Calculated properties

| compound | symmetry | case | method | result | lab value |
|---|---|---|---|---|---|
| 33R-SiC | - | (0001)-plane biaxial strain: +3% | PBEsol | volume 11 Å³ per atom | unstrained SiC (P3m1): volume 10.35 Å³/atom (diffraction) |
| MgSe | R3m | -1.6% uniaxial deformation along [1-100] | PBEsol | E_strained − E_unstrained 0.875 meV/atom; uniaxial stress (tension positive) -0.645 GPa | - |
| ZrRu2Ge | Fm-3m | - | vdW-DF-C09 | volume 15 Å³ per atom | - |
| In2GaB6 | R-3m | - | PET-OMat-S (machine-learned potential) | volume 11 Å³ per atom | - |
| SrMg2Sn2 | I4/mmm | - | r2SCAN-L | DOS within ~0.2 eV of EF 0.311 states/eV per atom | - |
| LiFeF4 | Cmmm | +1.6% uniaxial strain along [100] | MS1 | largest single-site spin moment (m_max) 4.265 μB | - |
| Sn2Bi2Te5 | P-3m1 | - | rSCAN | effective mass of electrons 0.16 m0 | - |
| CsSbO2 | C2/c | - | PBEsol | formation energy -1.5 eV/atom | - |